| Formula | Space group | Case | Functional | Remark | Result | experiment |
|---|---|---|---|---|---|---|
| palladium fluoride (PdF₃) | R-3c, rhombohedral | +1.2% (10-10) biaxial strain | r²SCAN | - | c lattice constant 14.40 Å; calculated density 5.146 g/cm³; nearest-neighbor distance averaged over all atoms 2.009 Å; minimum first-shell distance around Pd 2.009 Å; longest Pd bond length in the first coordination shell 2.017 Å; strain perpendicular to the (10-10) plane -1.389 % | unstrained PdF3 (D0_12, R-3c): c = 14.24 Å |
| UCo2Ge2 | I4/mmm | +2.4% biaxial strain in the (001) plane | GGA-PBEsol | doubtful | c lattice constant 9.360 Å; calculated density 10.78 g/cm³; longest Ge bond length in the first coordination shell 2.445 Å; strain perpendicular to the (001) plane -2.647 % | unstrained UCo2Ge2 (I4/mmm): a = 4.008, c = 9.842 Å (diffraction) |
| Na₄TeO₅ | I4, tetragonal | +0.5% (110) biaxial strain | HSE | - | c lattice constant 4.878 Å; calculated density 3.812 g/cm³; nearest-neighbor distance averaged over all atoms 2.056 Å; minimum first-shell distance around Na 2.301 Å; longest Na bond length in the first coordination shell 2.791 Å; strain perpendicular to the (110) plane -0.176 % | - |
| Co₆LiZnGa₄ intermetallic | I4/mmm, tetragonal | -0.5% (100) biaxial strain | r²SCAN | - | c lattice constant 16.77 Å; calculated density 8.677 g/cm³; nearest-neighbor distance averaged over all atoms 2.416 Å; minimum first-shell distance around Li 2.444 Å; longest Li bond length in the first coordination shell 2.836 Å; strain perpendicular to the (100) plane 0.298 % | - |
| hafnium tungsten nitride (HfWN₂) | P-6, hexagonal | +1.6% (10-10) biaxial strain | r²SCAN | - | c lattice constant 5.920 Å; calculated density 13.80 g/cm³; nearest-neighbor distance averaged over all atoms 2.095 Å; minimum first-shell distance around Hf 2.097 Å; longest Hf bond length in the first coordination shell 2.242 Å; strain perpendicular to the (10-10) plane -1.121 % | - |
| RuIn₃ intermetallic | P4₂/mnm, tetragonal | ε_[100] = +0.5%, uniaxial | HSE | - | c lattice constant 7.250 Å; calculated density 8.279 g/cm³; nearest-neighbor distance averaged over all atoms 2.666 Å; minimum first-shell distance around In 2.651 Å; longest In bond length in the first coordination shell 2.781 Å; mean strain normal to the load axis -0.164 % | unstrained RuIn3 (P42/mnm): a = 6.995, c = 7.236 Å (powder X-ray diffraction) |
| ZrVCN | R3m, rhombohedral | - | r²SCAN | doubtful | c lattice constant 15.17 Å | - |
| Föppl-structure LiO | - | -1.5% (10-10) biaxial strain | HSE | - | c lattice constant 7.497 Å; calculated density 2.432 g/cm³; nearest-neighbor distance averaged over all atoms 1.761 Å; minimum first-shell distance around Li 1.941 Å; longest Li bond length in the first coordination shell 2.147 Å; strain perpendicular to the (10-10) plane 0.671 % | unstrained LiO (P63/mmc): density = 2.31 g/cm³; unstrained LiO (P63/mmc): a = 3.164, c = 7.724 Å (diffraction) |
| calcium nickel fluoride (CaNiF₆) | R-3, rhombohedral | +1.2% (11-20) biaxial strain | HSE | - | c lattice constant 14.15 Å; calculated density 3.176 g/cm³; nearest-neighbor distance averaged over all atoms 1.835 Å; minimum first-shell distance around Ca 2.290 Å; longest Ca bond length in the first coordination shell 2.300 Å; strain perpendicular to the (11-20) plane -0.389 % | - |
| Ba2YFe3O8 | P4/mmm | -0.75% biaxial strain in the (100) plane | r²SCAN | - | c lattice constant 11.83 Å; calculated density 6.047 g/cm³; nearest-neighbor distance averaged over all atoms 2.087 Å; minimum first-shell distance around O 1.841 Å; longest O bond length in the first coordination shell 2.187 Å; strain perpendicular to the (100) plane 0.742 % | unstrained Ba2YFe3O8 (P4/mmm): a = 3.917, c = 11.825 Å (295 K, neutron powder diffraction) |
| HgCsNO₃Cl₂ | P6₃/mmc, hexagonal | -0.5% (10-10) biaxial strain | r²SCAN | - | c lattice constant 11.36 Å; calculated density 4.473 g/cm³; nearest-neighbor distance averaged over all atoms 1.932 Å; minimum first-shell distance around Cl 2.313 Å; longest Cl bond length in the first coordination shell 2.313 Å; strain perpendicular to the (10-10) plane 0.393 % | - |
| Ba₂CoAl intermetallic | R3m, rhombohedral | - | GGA-PBEsol | doubtful | c lattice constant 25.85 Å | - |